How well do first-principles methods describe LuCu4In (F-43m)?

Lattice constant a. Calculations give 7.105 Å with r2SCAN and 7.064 Å with PBEsol. Experiment gives 7.148 Å (powder XRD) and 7.149 Å (polycrystal, X-ray diffraction).

Debye temperature. Calculations give 335.3 K with r2SCAN, 310.3 K with BEEF-vdW and 313.4 K with PET-OMat-S (machine-learned potential). Experiment gives 305 K (calorimetric, relaxation calorimetry).